DFT results

formula	space group	case	functional	remark	average volume per atom [Å3/atom]	lab value
α-PbO2-type SnO2	Pbcn	-	PET-MAD-S 1.6 (machine-learned potential)	-	11.9	SnO2 (P42/mnm): volume 11.92 Å³/atom (diffraction)
CaCuAlSb₂	#156	+1.5% (0001) biaxial strain	PBEsol	-	25.7	-
InGaPAs	#6	+2.4% (100) biaxial strain	PET-MAD-S 1.6+D3(BJ) (machine-learned potential)	-	24.3	-
β-GaAlO₃	-	+0.75% (001) biaxial strain	SevenNet-l3i5 (machine-learned potential)	-	10.5	-
Hf₁₀CoSb₅	#97	-	PBE	-	20.9	-
NdLaCo10	Pmmm	-1% biaxial strain in the (100) plane	MACE-MPA-0 (machine-learned potential)	-	14.3	-
W₂SO₉	#123	-	PET-MAD-S 1.6 (machine-learned potential)	-	12.4	-
TiO₂	#152	-2% (0001) biaxial strain	Buckingham (force field)	doubtful	21.2	unstrained TiO2 (P42/mnm): volume 10.38 Å³/atom (diffraction)
TiMo	#166	-	r2SCAN	-	16.2	-
LiPtF6	R-3	-0.75% biaxial strain in the (0001) plane	rSCAN	-	11.5	-
CoFe	Cmmm	-1% uniaxial strain along [001]	SCAN	-	11.1	unstrained CoFe (Pm-3m): volume 11.66 Å³/atom (diffraction)
2H-WSe2	P63/mmc	-0.5% biaxial strain in the (0001) plane	SevenNet-l3i5+D3(BJ) (machine-learned potential)	-	19.8	unstrained WSe2 (P63/mmc): volume 20.26 Å³/atom (diffraction)